{"compound": "GaInSb2", "space_group": "No. 8", "system": "ordered, space group Cm", "method": "DFT (PBEsol)", "formation energy [eV/atom]": -0.08}
{"compound": "GaScAl2O6", "space_group": "R3", "system": "+1.6% biaxial strain in the (11-20) plane", "method": "DFT (PBE)", "mean electron effective mass [m_e]": 0.42}
{"compound": "Hf5CuSn3", "space_group": "P63/mcm", "system": "at 8 GPa", "method": "DFT (r2SCAN)", "density of states within about 0.4 eV of the Fermi level [states/eV per atom]": 0.635}
{"compound": "MoNbSi4TiV", "space_group": "No. 25", "system": "(010) in-plane biaxial strain of +2.4%", "method": "DFT-LDA", "volume [Å³/atom]": 14.5}
{"compound": "3R-WS2", "space_group": "R3m", "method": "PBE+D3(BJ)", "volume [Å³/atom]": 17.4, "measured": "volume 17.74 Å³/atom (diffraction)"}
{"compound": "Ge3La2Ru6Si", "space_group": "No. 187", "system": "(0001) in-plane biaxial strain of -3.6%", "method": "DFT (PBEsol)", "lattice constant a [Å]": 5.410, "lattice constant c [Å]": 7.705, "density [g/cm³]": 9.608, "mean distance to the nearest neighbour [Å]": 2.574, "shortest distance from La to its first shell of neighbours [Å]": 3.124, "longest distance from La to its first shell of neighbours [Å]": 3.853}
{"compound": "BiGe2S5Sc", "space_group": "No. 156", "system": "cell parameters taken from Ge2BiGaS5", "method": "GW (G₀W₀@PBE)", "calculated band gap [eV]": 1.06}
{"compound": "CoFe", "space_group": "No. 221", "system": "cell parameters taken from BeCo", "method": "DFT (PBE)", "mean distance to the nearest neighbour [Å]": 2.244, "mean distance from the Fe site to its 8 nearest neighbours [Å]": 2.244}
{"compound": "Hf2IPSi2", "space_group": "No. 99", "system": "uniaxially strained by -2% along [001]", "method": "DFT (PBEsol)", "volume [Å³/atom]": 18.5}
{"compound": "Ba3F2In2O5", "space_group": "No. 139", "method": "DFT (r2SCAN)", "formation energy [eV/atom]": -2.79}
{"compound": "BiInSeTe2", "system": "sheet", "method": "r2SCAN+D3(BJ)", "remark": "doubtful", "ionization energy [eV]": 5.31}
{"compound": "CdGeMgO6Si", "space_group": "No. 146", "method": "DFT (r2SCAN)", "lattice constant a [Å]": 4.949, "lattice constant c [Å]": 14.23, "density [g/cm³]": 5.505, "mean distance to the nearest neighbour [Å]": 1.872, "shortest distance from Mg to its first shell of neighbours [Å]": 2.043, "longest distance from Mg to its first shell of neighbours [Å]": 2.220}